Computed values

Si5C3 (Cm) by PET-MAD-S 1.6 (machine-learned potential) => volume 12 Å³/atom
Pt₄IrAl₃ (P3m1) by PBEsol => volume 15 Å³/atom
zinc-blende AlP (F-43m), +1.2% biaxial strain in the (110) plane by PET-MAD-S 1.6 (machine-learned potential) => volume 21 Å³/atom
CuGaAsBr (I212121), -0.75% uniaxial strain along [100] by PBE => volume 25 Å³/atom
Ba₂NbSnO₆ (P4/mmm), +1.5% biaxial strain in the (001) plane by MACE-MPA-0 (machine-learned potential) => volume 15 Å³/atom
ReTe₂ (Pa3̄), +1.6% biaxial strain in the (110) plane by PBE => volume 24 Å³/atom
TiNbSi₂ (Pmm2) by PBEsol => volume 15 Å³/atom
AlInO₃ (P6₃/mmc) by PET-OMAD-S (machine-learned potential) => volume 11 Å³/atom
Bi2O3 (R-3c) by LDA => volume 16 Å³/atom [expt.: Bi2O3 (P-421c): volume 16.88 Å³/atom (diffraction)]
fluorite-type SiO₂, at 8 GPa by PET-MAD-S 1.6+D3(BJ) (machine-learned potential) => volume 7 Å³/atom [expt.: SiO2 (P3221) at ambient pressure: volume 12.56 Å³/atom (diffraction)]
Ag₂CuAl (P3m1), at 2.5 GPa by MACE-MPA-0 (machine-learned potential) => volume 16 Å³/atom
Cs₂InSbBr₆ (Fm3̄m) by PBEsol => volume 38 Å³/atom
AsGa2AlN4 (P-42m) by PBEsol => volume 12 Å³/atom
Zr2In3Al3 (P-4m2) by PBE => volume 20 Å³/atom
YCd₄BiO₄ (P4/mmm) by SevenNet-l3i5 (machine-learned potential) => volume 19 Å³/atom
LaHf₃Bi₅ (P6̄2m), at 4.5 GPa by PBE => volume 37 Å³/atom
orthorhombic NiSi (Pnma), at 8 GPa by PET-OMat-S (machine-learned potential) (remark: doubtful: it relaxed to a cell whose proportions differ from the given one's by over 8%) => volume 12 Å³/atom [expt.: NiSi (Pnma) at ambient pressure: volume 12.15 Å³/atom (diffraction)]
ordered Sn₀.₅Si₀.₅O₂ (C2), +0.8% uniaxial strain along [010] by SevenNet-0 (machine-learned potential) => volume 19 Å³/atom
Mg₁₀TlGa (C2), -1.5% biaxial strain in the (001) plane by LAK => volume 22 Å³/atom
MgNiZn (Imma), at 9 GPa by PBEsol => volume 13 Å³/atom
Zn2SSe (P-4m2), -0.75% biaxial strain in the (110) plane by PBE+D3(BJ) => volume 21 Å³/atom
BaSrRuSnO₆ (I4̄) by MACE-MPA-0 (machine-learned potential) => volume 14 Å³/atom
TiN, +1.6% uniaxial strain along [111] by GFN1-xTB (tight binding) => volume 9 Å³/atom [expt.: unstrained TiN (Fm-3m): volume 9.51 Å³/atom (diffraction)]
In₂GaAs₃ (I4̄m2), -1.5% biaxial strain in the (001) plane by PET-OMAD-S (machine-learned potential) => volume 26 Å³/atom